Simulation summary

compound; symmetry; case; lab value; method; atomic volume [Å³/atom]
HgZn4S2Se3; #160; -; -; SevenNet-l3i5 (machine-learned potential); 23.6
Ge2MnSe4; C2/m; spins parallel; -; optB86b-vdW; 21.9
Nb6FeBi2; P-62m; -4.5% biaxial strain in the (11-20) plane; -; GGA-PBEsol; 17.9
C2H12N12O4; #15; at 3 gigapascals; C2H12N12O4 (C2/c) at ambient pressure: volume = 9.21 Å³/atom (173 K, diffraction); r2SCAN+D3(BJ); 8.2
MnFe4Pt4Ni; P4mm; -; -; GGA-PBEsol; 13.1
PdCo2Sn4; #12; biaxial ε∥ = +0.8%, (100) plane; -; GGA-PBEsol; 18.4
FePtCuNi2; #6; ordered, space group Pm, 47% unlike pairs; -; GGA-PBEsol; 12.0
ZrCo5; #216; uniaxially strained by -3.6% along [111]; -; r²SCAN; 12.5